Calculated properties

Formula  Symmetry  Functional  Result  experiment
Na2PdCl6  R-3  DD-RSH-CAM with spin-orbit coupling  offset of the lowest direct gap above the band gap calculated with DD-RSH-CAM 0.29 eV  -
orthorhombic KLaSnSe3  Pnma, #62  HSE06  net spin moment 0.00 μ_B/atom  -
tetragonal NaSb  P4/mmm, #123  r2SCAN+rVV10  enthalpy of formation -0.41 eV/atom  NaSb (P21/c): formation enthalpy = -0.3426 eV/atom (selected value of Hultgren et al.)
tetragonal RaAu2  I41/amd, #141  r²SCAN  volumetric mass density 11.23 g/cm3; E_hull (compound itself excluded from the hull) 11 meV per atom; cohesive energy E_c 3.51 eV/atom; D(E_F) 0.35 per eV per atom  -